{"compound": "CoPtCuAl3", "space_group": "Cmmm", "method": "r2SCAN", "mean density of states in a window of roughly ±0.4 eV centred on EF [states/eV per atom]": 0.386}
{"compound": "tetragonal MnPrSi", "space_group": "#129", "expt.": "MnPrSi (Pmmn): ordered moment 2.86 μB (for Mn, 2 K, neutron powder diffraction)", "method": "PBEsol", "mean density of states in a window of roughly ±0.2 eV centred on EF [states/eV per atom]": 2.343, "DOS spin polarization near EF [%]": 51.61, "maximum local spin moment [μ_B]": 1.915}
{"compound": "tetragonal InSrBa₂O", "space_group": "#123", "method": "MS-PBEl", "V/N [Å3/atom]": 32}
{"compound": "CaTiCl5", "space_group": "C2/c", "method": "LDA", "net magnetization [Bohr magnetons per atom]": 0.1}
{"compound": "orthorhombic Ti₂PbBaO₆", "space_group": "#38", "method": "PBEsol", "formation energy from the elements [eV per atom]": -2.8}
{"compound": "orthorhombic NiPt₃MoSi₇", "space_group": "#25", "method": "vdW-DF2", "computed bandgap energy [eV]": 0.0}
{"compound": "orthorhombic Sn₄Pt", "space_group": "#68", "system": "uniaxial strain ε = +1% along [100]", "method": "HSE12", "mean density of states in a window of roughly ±0.2 eV centred on EF [states/eV per atom]": 0.212, "total energy per atom referenced to zero strain [meV per atom]": 1.043, "stress along the uniaxial loading direction (positive for tension) [GPa]": 1.471}
{"compound": "tetragonal AlCd₄Ca₅", "space_group": "#123", "method": "r2SCAN", "V/N [Å3/atom]": 27}